Calculated properties

Formula & Space group & Case & Method & Computed E$_{gap}$ [eV] & experimental value \\
\hline
Fe2Co2PdPtMnNi & R3m & - & DFT-PBEsol & 0.00 & - \\
Ti2CrN3 & Immm & - & HSEsol & 0.00 & - \\
TiGeO$_4$(010) surface & Cmmm & 12.9 Å thick film & PBE+U & 1.70 & - \\
Sn3Si & R3m & (11-20) surface, 4.5 Å film, hydrogen-capped & DFT-PBE & 1.55 & - \\
Pb$_4$SSe$_2$Te & C2/m & - & DFT-PBEsol & 0.30 & - \\
In$_3$Ga$_2$Al$_3$PN$_7$ & Cm & - & DFT (r2SCAN) & 0.00 & - \\
Al$_3$GaN$_2$As$_2$ & Cmm2 & - & RPBE & 0.00 & - \\
Na2Be2O3 & P21/c & (001) surface, 12.3 Å film & PBEsol+D3(BJ) & 3.11 & - \\
ordered Cd$_{0.5}$Hg$_{0.5}$Se(11-20) surface & P3m1 & 8.7 Å thick film & DFT-PBE & 1.13 & - \\
Sc$_2$SeTe$_2$ & R-3m & - & PBE+D2 & 0.00 & - \\
BiSbSe2Te & R3m & sheet, 2 layers & PBEsol+D3(BJ) & 0.57 & bulk BiSbSe2Te (alloy, R-3m): band gap = 0.16 eV (300 K, onset of infrared transmittance) \\
ordered Sn$_{0.5}$Ge$_{0.5}$O$_2$(100) surface & Cmmm & 6.5 Å thick film & HSE06@PBE & 2.70 & - \\
In$_2$GaSeS$_3$ & P3m1 & - & PBEsol+D3(BJ) & 0.00 & - \\
Ga$_2$Al$_2$P$_3$As(010) surface & Cm & 7.9 Å thick film & HSE06@PBE & 1.98 & - \\
Si4H & - & sheet, with Br for the outermost H & DFT-PBEsol & 0.47 & - \\
face-centered cubic Pd(110) surface & - & 11.1 Å thick film & DFT (LDA) & 0.00 & bulk Pd (Fm-3m): band gap = 0 eV (a metal, no gap) \\
BaCaRuO$_4$ & I4mm & - & DFT-PBEsol & 0.00 & - \\
löllingite-type RuAs$_2$(010) surface & - & 12.3 Å thick film & DFT (r2SCAN) & 0.44 & bulk RuAs2 (Pnnm): band gap = 0.8 eV (powder, 300 K, optical reflectance) \\
ordered MgBr$_{1.5}$Cl$_{0.5}$ & - & atomically thin sheet & rSCAN & 4.24 & - \\
GdPt$_3$(111) surface & Pm-3m & 4.7 Å thick film & DFT-PBE & 0.00 & - \\
ordered Mg$_{0.8}$Zn$_{0.2}$O & R-3m & - & DFT-PBE & 3.23 & - \\
alpha-cristobalite SiO$_2$ & P4$_3$2$_1$2 & - & DFT-PBE & 5.49 & SiO2 (α-quartz, P3121): band gap = 8.9 eV \\
GaAlNAs(11-20) surface & P3m1 & 3.6 Å thick film & PBE+D3(BJ) & 2.17 & - \\
4H-Au & P63/mmc & (0001) surface, 12.0 Å film & DFT-PBEsol & 0.00 & bulk Au (Fm-3m): band gap = 0 eV (a metal, no gap) \\